Crystal; Symmetry; Case; Functional; Remark; Result; measured
LaI; Fm-3m; -; r²SCAN+rVV10; -; cell volume per atom 33.3 A^3/atom; LaI (P63/mmc): volume 32.46 Å³/atom (diffraction)
KTlTe3; P1; -; r²SCAN; -; formation enthalpy -0.52 eV/atom; -
Bi2InPSe3; P3m1; -; rev-vdW-DF2; -; formation enthalpy -0.26 eV/atom; -
LiSb; P4/mmm; -; r²SCAN; -; second-highest principal plasma energy divided by the highest 1; -
Zr2Se3S3; Pm; -; r²SCAN+rVV10; -; formation enthalpy -1.31 eV/atom; -
Zr11TiO24; P1; -; r²SCAN; -; static dielectric constant ε0 27.2; -
Hf6OsBi2; P-62m; -; r²SCAN; -; formation enthalpy -0.30 eV/atom; -
Y3C; C2/m; -; r²SCAN+rVV10; -; formation enthalpy -0.27 eV/atom; -
BiScO3; R3c; -; r²SCAN; without LO-TO splitting; highest-frequency Γ mode without LO–TO splitting 668 cm^-1; -
RaAgAu; P-6m2; -; GGA-PBEsol; -; "ωln including spin–orbit interaction 6.5 meV; λ⟨ω²⟩ with SOC 14 meV²"; -
Y2NbRu3; P4/mmm; -; r²SCAN; -; formation enthalpy -0.36 eV/atom; -
CaAl2O(BO3)2; R32; -; r²SCAN; -; net spin moment 0.00 μB/atom; -
RbBF4; Imm2; -; r²SCAN; -; density 2.91 g/cm3; -
ZrNF; R-3m; -; r²SCAN, of the electrons alone, at long wavelengths; -; "birefringence δ 0.555; index of refraction 2.164"; -
KCu4P2; R-3m; -; GGA-PBE; -; formation enthalpy -0.21 eV/atom; -
LiRuZnSb; F-43m; -; r²SCAN+rVV10; -; formation enthalpy 0.08 eV/atom; -
Sr3V2O8; R-3m; -; r²SCAN; -; "density 4.48 g/cm3; decomposition energy ΔEd (compound minus competing phases) -101 meV/atom; atomisation energy per atom 6.01 eV/atom"; -
Ti2TaS3; P-6m2; -; r²SCAN; -; cell volume per atom 14.9 A^3/atom; -
Al(SCN)S; P21/m; -; LDA; -; calculated band-gap energy 2.32 eV; -
RuPd2; Immm; -; GGA-PBEsol; -; "density 12.34 g/cm3; density of states at the Fermi energy 1.84 per eV per atom"; -
CsCu2Ti2Te8; Cm; -; r²SCAN+rVV10; -; "density 5.74 g/cm3; decomposition energy ΔEd (compound minus competing phases) 1 meV/atom; atomisation energy per atom 3.60 eV/atom; density of states at the Fermi energy 0.22 per eV per atom"; -
BaHfS3; Pnma; temperature: 300; Boltzmann equation in PET-MAD, on a structure that the potential relaxed and DFT didn't; -; "mean lattice thermal conductivity κL at 300 K (BTE, machine learning potential) 1.93 W/m·K; lattice thermal conductivity along the most conductive direction at 300 K from the Boltzmann transport equation with a machine-learned potential 2.11 W/m·K; phonon thermal conductivity κph in the direction where it is lowest, from the Boltzmann equation with an ML potential at 300 K 1.80 W/m·K; ratio of maximum to minimum directional lattice thermal conductivity at 300 K from the Boltzmann transport equation with a machine learning interatomic potential 1.17; mean phonon thermal conductivity κph at 300 K for isotopically pure material (Boltzmann transport, machine-learned force field) 1.93 W/m·K; average phonon linewidth-to-frequency ratio at 300 K from the Boltzmann transport equation with a machine-learned interatomic potential 3.6 %"; -
YRhP; Pnma; -; r²SCAN; -; "minimum plasma frequency over all directions 2.02 eV; maximum plasma frequency over all directions 3.25 eV; Fermi velocity (RMS average) 3.10 10⁵ m/s; ρλ 19.9 10⁻¹⁶ Ω m²; ρλ along the best axis 15.5 10⁻¹⁶ Ω m²; resistivity–mean free path product along the least favorable axis 40.9 10⁻¹⁶ Ω m²"; -
Ag6ClF2; P-3m1; -; r²SCAN+rVV10; -; "density 8.33 g/cm3; decomposition energy ΔEd (compound minus competing phases) 76 meV/atom; atomisation energy per atom 3.10 eV/atom; density of states at the Fermi energy 0.12 per eV per atom"; -